How well do first-principles methods describe SiO2 (C2/c)?

Volume: calculated: MACE-MPA-0 (machine-learned potential) 15.77 Å³/atom; MACE-MPA-0+D3(BJ) (machine-learned potential) 14.12 Å³/atom; optB88-vdW 13.56 Å³/atom; DFT (PBEsol) 15.11 Å³/atom; DFT (PBE) 15.54 Å³/atom; non-SCC DFTB (tight binding) 13.9 Å³/atom; DFT-LDA 12.79 Å³/atom; SevenNet-l3i5 (machine-learned potential) 15.81 Å³/atom; PET-OMAD-S+D3(BJ) (machine-learned potential) 13.87 Å³/atom; Tersoff (force field) 15.98 Å³/atom; PET-OMAD-S (machine-learned potential) 15.18 Å³/atom; PBE+D3 13 Å³/atom; r2SCAN meta-GGA 17.94 Å³/atom; Vashishta (force field) 14.28 Å³/atom | lab: 17.22 Å³/atom (diffraction)